| compound | space group | case | method | cell volume per atom [Å³ per atom] | measured |
|---|---|---|---|---|---|
| antifluorite Ca₂Ge | - | - | PET-OMat-S (machine-learned potential) | 31.2 | Ca2Ge (P63mc): volume 31.39 Å³/atom (diffraction) |
| hexagonal C₂NbV | P6̄m2 | - | SevenNet-l3i5 (machine-learned potential) | 12.3 | - |
| triclinic NbO₅Ta | P1 | P1 configuration, 33% heteroatomic pairs | MACE-MPA-0 (machine-learned potential) | 14.5 | - |
| trigonal CGeSn₂ | P3m1 | - | PBEsol | 22.3 | - |